Relaxed structures from a DFT study of As on S's site in Sb2S3 (Pnma)

They can include metastable forms and reference structures, such as a clean host or a free molecule. Learned potentials proposed many of the starting structures, and made any amorphous part.

A periodic cell (AsS71Sb48, charge +1), relaxed in r2SCAN+rVV10:
120
Lattice="0 11.4668 -11.2231 0 -11.4668 -11.2231 -11.522 0 -11.2231" pbc="T T T"
Sb -9.616 -1.192 -28.079
S -7.656 1.399 -27.059
S -11.478 1.457 -27.039
S -7.685 -2.303 -26.293
Sb -9.547 2.832 -26.254
S -9.614 6.27 -25.551
S -9.616 -5.211 -25.518
S -5.868 0.554 -24.176
Sb -9.613 -3.193 -23.998
Sb -5.759 -3.21 -24.011
S -9.874 1.178 -24.038
As -11.164 3.065 -23.618
S -7.672 3.588 -23.28
S -7.683 -4.297 -22.747
S -7.71 7.169 -22.742
Sb -3.968 1.172 -22.481
Sb -7.82 1.333 -22.264
Sb -9.653 -6.905 -21.721
Sb -9.603 4.567 -21.708
Sb -5.807 4.64 -21.57
S -1.932 -1.453 -21.388
S -9.584 -1.444 -21.377
S -5.762 -1.428 -21.392
S -9.627 10.009 -21.392
S -9.64 -9.169 -20.7
S -1.954 2.296 -20.664
S -9.621 2.346 -20.571
S -5.789 2.323 -20.64
Sb -11.509 -2.553 -20.097
Sb -7.676 -2.538 -20.116
Sb -3.859 -2.535 -20.121
Sb -7.715 8.906 -20.112
S -7.691 -6.253 -19.994
S -3.815 -6.3 -19.929
S -3.828 5.209 -19.833
S -7.663 5.277 -19.826
Sb -7.633 -8.306 -18.581
S -7.678 -0.51 -18.598
S -3.839 -0.518 -18.59
S -0.009 -0.529 -18.601
S -7.703 10.93 -18.602
Sb -0.102 3.15 -18.51
Sb -7.707 3.212 -18.398
Sb -3.852 3.17 -18.313
S -9.607 -3.427 -17.851
S -5.763 -3.429 -17.812
S -1.931 -3.439 -17.819
S -9.619 8.003 -17.821
S -5.786 8.01 -17.83
S -9.599 -7.197 -17.268
S -5.788 -7.137 -17.209
S -9.64 4.297 -17.103
S -5.753 4.266 -17.06
S -1.904 4.255 -17.102
S -1.97 -7.179 -17.047
Sb -9.597 -1.166 -16.853
Sb -5.756 -1.151 -16.833
Sb -1.938 -1.179 -16.84
Sb -5.77 10.274 -16.843
Sb -7.681 -4.535 -16.075
Sb -3.862 -4.549 -16.06
Sb -3.857 6.894 -16.069
Sb -0.016 -4.553 -16.045
Sb -7.702 6.899 -16.049
S -7.73 1.421 -15.773
S -3.895 -9.987 -15.743
S -3.845 1.412 -15.737
S -7.697 -2.278 -15.084
S -3.845 -2.284 -15.07
S -0.015 -2.292 -15.06
S -3.85 9.166 -15.09
Sb -5.761 2.529 -14.564
Sb -5.809 -8.928 -14.474
Sb -9.627 2.537 -14.515
Sb -1.957 -8.891 -14.438
Sb -1.828 2.493 -14.39
S -5.786 -5.215 -14.319
S -1.942 -5.219 -14.299
S -5.764 6.24 -14.309
S -1.924 6.236 -14.328
S -1.989 -10.959 -12.981
S -9.66 0.515 -12.977
S -5.866 0.467 -13.019
S -1.985 0.41 -12.927
Sb -9.634 -3.194 -12.778
Sb -5.78 -3.207 -12.776
Sb -1.938 -3.208 -12.783
Sb -1.932 8.243 -12.785
S -3.9 -8.014 -12.199
S -0.057 -8.033 -12.212
S -7.72 3.425 -12.202
S -3.881 3.354 -12.24
S -3.863 -4.307 -11.515
S 0 -4.293 -11.513
S -3.837 7.143 -11.519
S -0.016 7.137 -11.527
Sb -4.051 1.074 -11.31
Sb -0.11 -10.303 -11.233
Sb -7.806 1.137 -11.226
Sb -0.373 0.975 -10.918
Sb -5.798 4.496 -10.577
Sb -1.99 -6.896 -10.411
S -5.789 -1.478 -10.153
Sb -1.957 4.491 -10.227
S -1.96 -1.512 -10.137
S -5.802 2.281 -9.476
S -2.03 2.176 -9.35
Sb -3.888 -2.579 -8.854
Sb -0.024 8.916 -8.893
S -0.02 -6.247 -8.704
S -0.086 5.191 -8.616
S -3.868 -0.534 -7.369
S -0.014 -0.515 -7.381
Sb -0.041 3.178 -7.066
Sb -3.866 3.141 -7.035
S -1.931 -3.438 -6.617
Sb -1.928 -1.181 -5.619
Sb -0.018 -4.551 -4.851
S -0.045 1.456 -4.515
S -0.016 -2.287 -3.871

A periodic cell (AsS71Sb48, charge +3), relaxed in r2SCAN+rVV10:
120
Lattice="0 11.4668 -11.2231 0 -11.4668 -11.2231 -11.522 0 -11.2231" pbc="T T T"
Sb -11.502 -2.526 -31.17
S -11.5 -0.474 -29.83
Sb -11.506 3.18 -29.613
Sb -9.575 -1.191 -28.042
Sb -11.503 -4.566 -27.366
S -11.508 1.347 -27.076
S -7.66 1.463 -27.048
S -11.505 -2.279 -26.391
S -7.728 -2.305 -26.328
Sb -9.665 2.418 -25.726
S -9.658 -5.208 -25.526
S -9.677 6.202 -25.397
S -9.601 0.416 -24.264
S -5.783 0.521 -24.211
As -11.497 5.491 -24.14
Sb -9.623 -3.16 -24.005
Sb -5.841 -3.121 -24.038
S -11.506 -8.075 -23.482
S -7.72 3.432 -23.439
S -7.726 -4.281 -22.756
Sb -11.518 1.325 -22.805
S -11.507 -4.286 -22.717
S -11.49 7.249 -22.73
Sb -3.817 1.141 -22.47
Sb -11.514 -10.308 -22.45
Sb -7.645 1.188 -22.422
Sb -5.709 4.508 -21.784
Sb -9.608 -6.933 -21.685
Sb -9.55 4.506 -21.459
S -1.928 -1.493 -21.379
S -9.601 -1.413 -21.399
S -5.807 -1.434 -21.445
S -9.552 9.975 -21.382
S -9.599 -9.213 -20.727
S -5.769 2.277 -20.732
S -1.897 2.252 -20.731
S -9.588 2.253 -20.572
Sb -3.859 -2.596 -20.26
Sb -7.626 8.865 -20.264
Sb -11.506 -2.566 -20.212
Sb -7.701 -2.588 -20.233
S -7.677 -6.281 -19.974
S -3.817 5.184 -19.978
S -11.508 -6.27 -19.925
S -3.797 -6.233 -19.935
S -7.692 5.245 -19.932
S -11.509 5.217 -19.801
S -7.674 -0.58 -18.618
S -3.907 -0.579 -18.635
S -11.503 -0.536 -18.591
S -7.574 10.88 -18.63
Sb -7.687 -8.264 -18.374
Sb -11.504 3.128 -18.369
Sb -7.666 3.169 -18.389
Sb -3.803 3.204 -18.375
S -1.894 -3.426 -17.893
S -9.589 8.036 -17.889
S -9.577 -3.464 -17.821
S -5.777 -3.508 -17.76
S -5.709 7.951 -17.749
S -5.773 -7.119 -17.166
S -5.719 4.353 -17.171
S -9.606 -7.183 -17.118
S -1.924 -7.226 -17.106
S -9.565 4.241 -17.106
S -1.887 4.279 -17.117
Sb -9.602 -1.148 -16.886
Sb -5.706 -1.132 -16.929
Sb -5.765 10.334 -16.939
Sb -1.899 -1.182 -16.828
Sb -11.505 -4.445 -16.356
Sb -7.409 -4.564 -16.129
Sb -4.075 6.893 -16.125
Sb -3.717 -4.605 -16.016
Sb -7.78 6.857 -16.009
S -3.862 -10.027 -15.798
S -11.507 1.406 -15.773
S -7.634 1.443 -15.804
S -3.839 1.462 -15.829
S -11.506 -2.306 -15.117
S -3.761 -2.298 -15.113
S -7.704 -2.394 -14.952
S -3.775 9.064 -14.941
Sb -1.919 -8.954 -14.533
Sb -5.78 -8.932 -14.512
Sb -1.829 2.409 -14.487
Sb -9.578 2.517 -14.53
Sb -5.718 2.531 -14.523
S -5.634 -5.211 -14.303
S -1.839 -5.206 -14.308
S -5.856 6.255 -14.302
S -1.802 6.185 -14.161
S -1.94 -10.977 -13.001
S -1.9 0.402 -13.039
S -9.555 0.49 -13.006
S -5.72 0.522 -12.991
Sb -9.428 -3.052 -12.91
Sb -2.061 8.409 -12.923
Sb -1.869 -3.164 -12.781
Sb -5.648 -3.119 -12.822
S -3.837 -8.042 -12.226
S -7.661 3.428 -12.226
S -3.772 3.431 -12.21
S -7.581 -4.198 -11.584
S -3.903 7.267 -11.584
S -3.767 -4.282 -11.535
Sb -7.693 1.144 -11.25
Sb -3.871 1.187 -11.196
Sb -1.893 -6.928 -10.456
Sb -5.8 4.515 -10.547
Sb -1.953 4.507 -10.266
S -5.684 -1.435 -10.225
S -1.894 -1.414 -10.173
S -5.728 2.28 -9.504
S -1.911 2.263 -9.356
Sb -3.792 -2.594 -9.011
S -3.814 -0.583 -7.396
Sb -3.825 3.167 -7.159
S -1.91 -3.463 -6.598
Sb -1.869 -1.15 -5.658

A periodic cell (AsS71Sb48, charge +2, atomic moments summing to 0.5 μB), relaxed in r2SCAN+rVV10:
120
Lattice="0 11.4668 -11.2231 0 -11.4668 -11.2231 -11.522 0 -11.2231" pbc="T T T"
Sb -9.606 -1.191 -28.034
S -7.63 1.42 -27.055
S -7.719 -2.317 -26.277
Sb -9.636 2.627 -25.969
S -9.669 -5.206 -25.485
S -9.792 6.128 -25.382
S -9.633 0.582 -24.282
S -5.793 0.536 -24.202
Sb -5.769 -3.167 -24.057
Sb -9.625 -3.145 -23.983
S -7.713 3.489 -23.429
S -7.701 -4.251 -22.75
S -7.679 7.198 -22.734
Sb -7.741 1.219 -22.472
Sb -3.882 1.166 -22.463
Sb -5.766 4.528 -21.77
Sb -9.596 -6.894 -21.64
Sb -9.588 4.586 -21.511
S -9.619 -1.399 -21.376
S -5.789 -1.419 -21.412
S -1.972 -1.421 -21.339
S -9.571 10.043 -21.336
S -9.616 -9.172 -20.679
S -5.803 2.308 -20.698
S -1.92 2.295 -20.678
S -9.627 2.306 -20.634
Sb -7.699 -2.555 -20.2
Sb -3.877 -2.557 -20.184
Sb -7.666 8.907 -20.179
S -7.698 -6.26 -19.927
S -3.793 -6.229 -19.914
S -7.74 5.234 -19.913
S -3.836 5.204 -19.927
S -7.696 -0.58 -18.571
S -3.937 -0.583 -18.565
S -0.01 -0.489 -18.569
S -7.609 10.882 -18.561
Sb -0.006 3.126 -18.479
Sb -7.64 -8.297 -18.438
Sb -7.727 3.158 -18.406
Sb -3.894 3.168 -18.433
S -9.611 -3.483 -17.827
S -5.79 -3.512 -17.765
S -1.934 -3.445 -17.828
S -5.76 7.946 -17.765
S -9.619 8.02 -17.823
S -5.74 -7.158 -17.18
S -5.792 4.311 -17.176
S -9.604 -7.258 -17.125
S -1.929 -7.215 -17.088
S -9.611 4.249 -17.093
S -1.93 4.211 -17.125
Sb -9.629 -1.201 -16.812
Sb -5.797 -1.169 -16.838
Sb -1.95 -1.19 -16.816
Sb -5.753 10.287 -16.841
Sb -7.486 -4.573 -16.182
Sb -4.072 6.888 -16.175
Sb -0.018 -4.552 -16.094
Sb -3.753 -4.608 -15.975
Sb -7.803 6.855 -15.975
S -3.853 -10.04 -15.777
S -7.687 1.428 -15.776
S -3.905 1.427 -15.829
S -0.006 1.407 -15.849
S -3.83 -2.311 -15.057
S -0.014 -2.279 -15.107
S -7.747 -2.414 -15.027
S -3.796 9.046 -15.019
Sb -1.898 2.628 -14.746
Sb -5.772 -8.934 -14.537
Sb -1.93 -8.938 -14.5
Sb -9.612 2.526 -14.499
Sb -5.77 2.533 -14.53
S -5.721 -5.235 -14.298
S -1.887 -5.204 -14.26
S -5.829 6.225 -14.297
S -1.748 6.127 -14.164
As -0.011 4.835 -13.403
S -1.903 0.584 -13.06
S -1.96 -10.953 -12.968
S -9.58 0.512 -12.967
S -5.744 0.536 -12.978
Sb -5.775 -3.165 -12.827
Sb -1.924 -3.144 -12.76
Sb -9.649 -3.195 -12.692
Sb -1.898 8.273 -12.698
S -3.862 -8.007 -12.191
S -0.008 -8.038 -12.23
S -7.673 3.46 -12.194
S -3.827 3.488 -12.213
S -3.845 -4.25 -11.521
S -0.014 -4.259 -11.491
S -3.864 7.199 -11.513
Sb -0.01 1.07 -11.42
S -0.012 7.292 -11.322
Sb -0.012 -10.279 -11.232
Sb -7.66 1.167 -11.241
Sb -3.798 1.222 -11.244
Sb -5.758 4.526 -10.556
Sb -1.93 -6.895 -10.419
Sb -1.932 4.59 -10.274
S -5.757 -1.419 -10.185
S -1.93 -1.398 -10.15
S -5.732 2.309 -9.479
S -1.907 2.302 -9.417
Sb -3.847 -2.556 -8.973
Sb -0.013 -2.536 -8.925
Sb -0.013 8.95 -8.826
S -0.004 -6.251 -8.655
S -0.005 5.23 -8.567
S -3.848 -0.583 -7.345
S -0.016 -0.548 -7.326
Sb -3.803 3.159 -7.184
Sb -0.011 3.138 -7.125
S -1.934 -3.488 -6.603
Sb -1.92 -1.207 -5.586
Sb -0.015 -4.518 -5.061
S -0.009 1.412 -4.516
S -0.01 -2.347 -3.889

A periodic cell (AsS71Sb48, charge +5), relaxed in r2SCAN+rVV10:
120
Lattice="0 11.4668 -11.2231 0 -11.4668 -11.2231 -11.522 0 -11.2231" pbc="T T T"
S -11.503 -0.496 -29.843
Sb -11.513 3.117 -29.672
Sb -9.59 -1.21 -28.05
Sb -11.512 -4.567 -27.376
S -11.514 1.363 -27.099
S -7.752 1.421 -26.943
S -11.517 -2.29 -26.383
S -7.726 -2.32 -26.337
Sb -9.655 2.605 -25.94
S -9.662 -5.23 -25.525
S -9.698 6.194 -25.409
S -5.773 0.496 -24.226
As -11.498 5.47 -24.186
S -9.741 0.666 -24.145
Sb -9.627 -3.191 -24.008
Sb -5.864 -3.15 -24.037
S -11.511 -8.08 -23.463
S -7.676 3.443 -23.451
S -7.731 -4.304 -22.751
S -11.483 7.205 -22.754
S -11.52 -4.313 -22.734
Sb -11.519 -10.335 -22.479
Sb -7.713 1.171 -22.486
Sb -3.858 1.131 -22.449
Sb -11.514 0.718 -22.278
Sb -5.743 4.489 -21.8
Sb -9.607 -6.931 -21.675
S -5.783 -1.453 -21.454
Sb -9.58 4.544 -21.489
S -9.621 -1.481 -21.383
S -1.922 -1.521 -21.404
S -9.571 9.938 -21.415
S -9.711 2.199 -20.768
S -9.585 -9.208 -20.703
S -5.776 2.28 -20.709
S -1.922 2.258 -20.706
Sb -3.841 -2.62 -20.28
Sb -7.655 8.838 -20.283
Sb -7.654 -2.585 -20.202
Sb -11.516 -2.645 -20.141
S -7.691 -6.277 -19.951
S -3.814 5.188 -19.951
S -11.515 -6.283 -19.915
S -7.77 5.172 -19.935
Sb -11.517 8.913 -19.943
S -11.51 5.19 -19.812
S -11.518 -0.575 -18.599
S -7.671 -0.585 -18.619
S -3.907 -0.601 -18.641
S -7.6 10.861 -18.641
Sb -7.658 -8.312 -18.508
Sb -3.843 3.159 -18.497
Sb -11.511 3.121 -18.287
Sb -7.692 3.109 -18.298
S -9.588 -3.472 -17.85
S -1.891 -3.446 -17.901
S -9.611 8.015 -17.888
S -5.783 -3.519 -17.795
S -5.715 7.938 -17.775
S -5.724 -7.185 -17.209
S -5.778 4.284 -17.202
S -9.6 -7.259 -17.146
S -1.902 -7.214 -17.076
S -1.906 4.211 -17.142
S -9.6 4.251 -17.076
Sb -5.793 10.309 -16.961
Sb -9.608 -1.171 -16.859
Sb -5.716 -1.156 -16.946
Sb -1.921 -1.204 -16.839
Sb -11.518 -4.461 -16.378
Sb -7.421 -4.566 -16.166
Sb -4.093 6.889 -16.138
Sb -3.707 -4.633 -16.003
Sb -7.804 6.838 -16.001
S -3.865 -10.011 -15.801
S -11.515 1.401 -15.771
S -7.637 1.455 -15.8
S -3.756 1.424 -15.724
S -11.513 -2.32 -15.147
S -3.776 -2.318 -15.129
S -7.724 -2.412 -14.991
S -3.78 9.045 -14.952
Sb -1.851 2.599 -14.71
Sb -1.922 -8.961 -14.506
Sb -9.591 2.507 -14.505
Sb -5.726 2.539 -14.456
Sb -5.783 -8.929 -14.445
S -5.654 -5.231 -14.332
S -1.852 -5.231 -14.304
S -5.861 6.232 -14.315
S -1.797 6.182 -14.177
S -1.946 -10.99 -12.992
S -9.559 0.48 -12.992
S -5.731 0.504 -13.002
Sb -9.443 -3.062 -12.881
S -1.774 0.656 -12.925
Sb -2.077 8.408 -12.923
Sb -5.657 -3.151 -12.825
Sb -1.888 -3.194 -12.789
S -3.868 -8.057 -12.23
S -7.642 3.417 -12.227
S -3.821 3.456 -12.218
S -7.599 -4.229 -11.592
S -3.901 7.25 -11.594
S -3.79 -4.302 -11.535
Sb -3.791 1.177 -11.265
Sb -7.65 1.135 -11.226
Sb -5.768 4.496 -10.569
Sb -1.896 -6.926 -10.44
Sb -1.937 4.558 -10.291
S -5.727 -1.452 -10.237
S -1.895 -1.482 -10.163
S -1.785 2.217 -9.565
S -5.732 2.286 -9.481
Sb -3.856 -2.59 -8.989
S -3.733 5.17 -8.717
S -3.836 -0.586 -7.403
Sb -3.809 3.109 -7.073
S -1.927 -3.474 -6.619
Sb -1.884 -1.164 -5.654

A periodic cell (AsS35Sb24, charge +3), relaxed in r2SCAN+rVV10 with forces of up to 0.11 eV/Å left:
60
Lattice="0 0 -11.2231 0 -11.4668 0 -11.522 0 0" pbc="T T T"
Sb -0.09 -10.771 -10.991
Sb -5.806 -6.937 -10.45
Sb -1.997 -6.749 -10.499
Sb -9.664 -7.017 -10.261
S -9.606 -1.579 -10.17
S -1.856 -1.572 -10.202
S -5.746 -1.449 -10.237
S -1.765 -9.105 -9.706
S -9.719 -9.327 -9.464
S -5.818 -9.189 -9.453
Sb -7.623 -2.664 -9.09
Sb -3.832 -2.582 -8.973
S -7.845 -6.317 -8.695
Sb -11.505 -2.656 -8.727
S -4.058 -6.21 -8.575
S -0.026 -6.243 -8.649
S -11.491 -0.567 -7.392
S -7.577 -0.631 -7.4
S -3.793 -0.548 -7.447
Sb -3.933 -8.241 -7.188
Sb -7.753 -8.376 -7.095
Sb -0.08 -8.312 -7.141
S -1.879 -3.464 -6.652
S -9.574 -3.463 -6.646
S -5.624 -3.495 -6.568
S -9.662 -7.228 -5.865
S -5.871 -7.244 -5.862
S -1.965 -7.211 -5.86
Sb -5.711 -1.125 -5.762
Sb -1.851 -1.187 -5.659
Sb -9.506 -1.202 -5.588
Sb -11.408 -4.541 -4.988
Sb -7.621 -4.602 -4.857
Sb -3.959 -4.553 -4.944
S -0.042 -10.1 -4.628
S -3.823 -10.025 -4.457
S -7.801 -10.018 -4.44
S -11.467 -2.31 -3.91
S -7.623 -2.283 -3.931
S -3.67 -2.421 -3.741
Sb -1.899 -8.929 -3.401
Sb -9.72 -8.894 -3.325
S -9.482 -5.176 -3.173
Sb -5.806 -8.895 -3.144
S -5.76 -5.204 -3.129
S -1.725 -5.348 -2.929
S -5.766 -10.958 -1.739
S -1.855 -10.896 -1.67
Sb -9.433 -3.141 -1.704
Sb -1.939 -3.128 -1.684
S -9.803 -10.853 -1.649
Sb -5.705 -3.148 -1.586
As -0.209 -6.377 -1.472
S -7.717 -8.05 -1.003
S -3.878 -7.97 -0.983
S -11.331 -4.401 -0.386
S -3.793 -4.264 -0.363
S -7.61 -4.286 -0.339
Sb -7.721 -10.306 -0.008
Sb -3.842 -10.255 0.001

A periodic cell (AsS35Sb24, charge +5), relaxed in r2SCAN+rVV10:
60
Lattice="0 0 -11.2231 0 -11.4668 0 -11.522 0 0" pbc="T T T"
Sb -7.729 -10.367 -11.217
Sb -3.836 -10.368 -11.216
Sb -5.773 -7.078 -10.664
S -5.78 -1.469 -10.258
Sb -9.616 -6.95 -10.223
Sb -1.918 -6.917 -10.207
S -9.617 -1.512 -10.191
S -1.924 -1.496 -10.18
S -9.796 -9.368 -9.6
S -1.769 -9.315 -9.573
S -5.763 -9.246 -9.488
Sb -7.678 -2.705 -9.15
Sb -3.854 -2.692 -9.142
Sb -0.011 -2.547 -8.803
S -7.796 -6.383 -8.696
S -3.739 -6.359 -8.666
S -0.003 -6.288 -8.533
S -7.622 -0.688 -7.408
S -3.874 -0.679 -7.418
S -11.512 -0.544 -7.356
Sb -11.514 -8.42 -7.063
Sb -7.684 -8.425 -7.097
Sb -3.844 -8.427 -7.14
S -9.585 -3.496 -6.633
S -1.906 -3.49 -6.636
S -5.726 -3.608 -6.484
S -5.762 -7.249 -5.995
S -9.583 -7.277 -5.83
S -1.923 -7.316 -5.825
Sb -5.747 -1.141 -5.802
Sb -9.575 -1.205 -5.615
Sb -1.913 -1.195 -5.627
Sb -11.497 -4.46 -5.143
Sb -7.533 -4.594 -4.886
Sb -3.928 -4.584 -4.883
S -0.009 -10.138 -4.642
S -7.733 -10.069 -4.491
S -3.797 -10.074 -4.49
S -11.512 -2.304 -3.932
S -7.728 -2.4 -3.786
S -3.727 -2.406 -3.751
Sb -9.641 -8.93 -3.462
Sb -1.89 -8.931 -3.465
Sb -5.751 -8.948 -3.109
S -5.733 -5.257 -3.096
S -9.677 -5.201 -2.977
S -1.778 -5.241 -2.935
S -5.765 -11.023 -1.758
As -11.475 -5.981 -1.774
S -9.771 -10.909 -1.667
S -1.75 -10.941 -1.638
Sb -5.727 -3.15 -1.611
Sb -9.466 -3.001 -1.632
Sb -1.987 -3.016 -1.633
S -7.673 -8.075 -1
S -3.859 -8.088 -1.016
Sb -0.02 -9.514 -0.461
S -11.443 -4.258 -0.302
S -7.655 -4.251 -0.346
S -3.798 -4.247 -0.335

A periodic cell (AsS71Sb48, charge +5), relaxed in r2SCAN+rVV10:
120
Lattice="0 11.4668 -11.2231 0 -11.4668 -11.2231 -11.522 0 -11.2231" pbc="T T T"
S -11.517 -0.479 -29.861
Sb -11.517 3.107 -29.7
Sb -9.603 -1.202 -28.065
S -7.74 1.388 -26.947
S -7.748 -2.296 -26.337
Sb -9.646 2.604 -26.009
S -9.682 -5.188 -25.502
S -9.698 6.239 -25.433
S -5.801 0.51 -24.212
As -11.506 5.53 -24.217
S -9.797 0.627 -24.135
Sb -9.646 -3.14 -23.979
Sb -5.875 -3.141 -24.036
S -7.727 3.457 -23.44
S -11.494 7.237 -22.759
S -7.754 -4.289 -22.743
Sb -7.783 1.177 -22.474
Sb -3.91 1.132 -22.436
Sb -5.796 4.484 -21.784
Sb -9.615 -6.92 -21.656
S -5.818 -1.431 -21.467
S -1.951 -1.513 -21.397
S -9.627 -1.406 -21.403
Sb -9.605 4.576 -21.416
S -9.567 9.944 -21.413
S -9.809 2.157 -20.83
S -9.59 -9.196 -20.687
S -5.822 2.27 -20.703
S -1.943 2.271 -20.686
Sb -3.878 -2.611 -20.285
Sb -7.642 8.847 -20.297
Sb -7.713 -2.566 -20.244
S -7.686 -6.279 -19.95
S -3.745 -6.307 -19.89
Sb -0.008 -2.558 -19.93
S -7.789 5.147 -19.885
S -3.848 5.19 -19.941
S -3.93 -0.587 -18.652
S -7.604 10.87 -18.656
S -7.697 -0.572 -18.618
Sb -7.645 -8.321 -18.525
Sb -3.873 3.148 -18.512
Sb -7.716 3.077 -18.212
S -1.903 -3.43 -17.914
S -9.621 8.024 -17.893
S -5.792 -3.511 -17.783
S -9.594 -3.449 -17.839
S -5.734 7.947 -17.763
S -9.586 -7.274 -17.159
S -5.73 -7.191 -17.188
S -1.932 4.187 -17.151
S -5.797 4.273 -17.178
S -1.913 -7.196 -17.026
Sb -5.736 -1.149 -16.963
S -9.619 4.27 -17.027
Sb -5.797 10.322 -16.977
Sb -9.623 -1.144 -16.866
Sb -1.936 -1.197 -16.848
Sb -7.439 -4.535 -16.159
Sb -0.005 -4.542 -16.115
Sb -4.099 6.915 -16.133
Sb -3.73 -4.605 -15.984
Sb -7.809 6.861 -15.98
S 0 1.359 -15.909
S -3.881 -9.985 -15.77
S -7.659 1.484 -15.776
S -3.788 1.392 -15.724
S -0.007 -2.253 -15.164
S -3.782 -2.288 -15.129
S -7.721 -2.387 -14.978
S -3.804 9.065 -14.945
Sb -1.88 2.603 -14.782
Sb -1.944 -8.937 -14.456
Sb -9.611 2.533 -14.458
Sb -5.817 -8.91 -14.418
Sb -5.724 2.551 -14.423
S -5.653 -5.218 -14.322
S -1.861 -5.186 -14.279
S -5.877 6.239 -14.309
S -1.821 6.218 -14.194
S -1.964 -10.979 -12.97
S -9.568 0.493 -12.973
S -5.733 0.505 -12.997
Sb -9.45 -3.028 -12.886
S -1.729 0.628 -12.912
Sb -2.104 8.429 -12.928
Sb -5.669 -3.134 -12.822
Sb -1.894 -3.138 -12.754
S -0.004 -8.075 -12.215
S -3.903 -8.049 -12.211
S -7.637 3.422 -12.213
S -3.806 3.467 -12.225
Sb -0.004 2.035 -11.706
S -7.608 -4.219 -11.599
S -3.921 7.257 -11.594
S -3.791 -4.282 -11.524
S -0.01 -4.276 -11.482
Sb -3.751 1.188 -11.252
Sb -0.015 -10.336 -11.243
Sb -7.628 1.129 -11.223
Sb -5.751 4.489 -10.566
Sb -1.929 -6.914 -10.422
S -5.717 -1.432 -10.252
S -1.907 -1.406 -10.184
Sb -1.942 4.587 -10.213
S -1.729 2.172 -9.618
S -5.704 2.277 -9.487
Sb -3.815 -2.568 -9.027
Sb -0.004 -2.563 -8.975
S -0.008 -6.268 -8.68
S -0.009 5.191 -8.526
S -3.846 -0.57 -7.408
S -0.005 -0.53 -7.363
Sb -3.813 3.092 -7.001
Sb -0.003 3.109 -6.968
S -1.945 -3.453 -6.616
Sb -1.891 -1.141 -5.663
Sb -0.009 -4.428 -5.166
S -0.011 1.434 -4.515
S -0.011 -2.298 -3.923

A periodic cell (AsS35Sb24, charge +5), relaxed in r2SCAN+rVV10 with forces of up to 0.12 eV/Å left:
60
Lattice="0 0 -11.2231 0 -11.4668 0 -11.522 0 0" pbc="T T T"
Sb -7.674 -10.317 -11.126
Sb -2.258 -6.433 -10.765
Sb -5.772 -6.97 -10.447
As -10.283 -7.436 -10.349
S -5.829 -1.546 -10.155
S -9.7 -1.477 -10.143
S -2 -1.485 -10.126
Sb -9.032 -4.936 -9.579
S -5.871 -9.269 -9.533
S -9.654 -9.35 -9.431
S -0.362 -6.765 -8.89
Sb -0.091 -2.586 -8.927
S -3.844 -6.452 -8.833
Sb -3.916 -2.636 -8.836
Sb -7.68 -2.315 -8.722
S -7.275 -6.171 -8.417
S -3.907 -0.577 -7.342
S -0.068 -0.611 -7.287
S -7.786 -0.394 -7.235
Sb -7.719 -8.388 -7.025
Sb -3.821 -8.553 -6.909
Sb -0.063 -8.631 -6.875
S -5.888 -3.411 -6.653
S -9.629 -3.473 -6.495
S -2.046 -3.5 -6.528
S -9.71 -7.206 -6.031
S -5.689 -7.291 -5.88
S -1.936 -7.238 -5.892
Sb -1.98 -1.197 -5.657
Sb -5.825 -1.182 -5.596
Sb -9.753 -1.23 -5.467
Sb -7.75 -4.634 -4.881
Sb -0.048 -4.649 -4.866
Sb -3.843 -4.665 -4.796
S -0.064 -10.058 -4.591
S -3.877 -10.031 -4.591
S -7.717 -9.982 -4.446
S -7.686 -2.42 -3.754
S -0.049 -2.382 -3.83
S -3.99 -2.41 -3.721
Sb -1.957 -8.941 -3.38
Sb -5.842 -8.866 -3.176
S -9.677 -5.325 -3.167
Sb -9.597 -8.91 -3.08
S -5.814 -5.357 -3.071
S -1.956 -5.238 -3.083
S -1.965 -11.011 -1.861
Sb -5.698 -3.225 -1.871
S -9.736 -11.096 -1.819
S -5.639 -10.999 -1.723
Sb -9.683 -3.31 -1.682
Sb -1.909 -3.183 -1.562
S -7.798 -8.181 -1.135
S -3.818 -8.038 -0.978
S -0.093 -8.161 -0.855
S -7.841 -4.642 -0.44
S -0.038 -4.377 -0.305
S -3.781 -4.299 -0.288
Sb -0.024 -10.623 -0.175
Sb -3.861 -10.366 -0.083
